Computed values

FeSbS (space group P2_1/c, monoclinic) was studied in DFT-PBE, where its calculated band gap equals 0.62 eV.

Within vdW-DF-cx, a substitutional zinc impurity at the gallium site (next to 2 Ga and 10 Pt) in Ga3Pt5 (space group Cmmm, orthorhombic) (1 in 12) (remark: doubtful: it includes the strain energy of another functional's geometry) is found to have a substitution energy of -0.35 eV.

B substituting for Be in BeTeO4 (space group I-4) (1 in 5) was studied in DFT-r2SCAN, where its substitution energy equals 1.68 eV.

Within HSE06@PBE, GaAlO3 (space group R-3, rhombohedral) is found to have a calculated band gap of 5.88 eV. Measurements on GaAlO3 (alloy, R-3c) find a band gap of 6.45 eV (film, XPS energy-loss onset).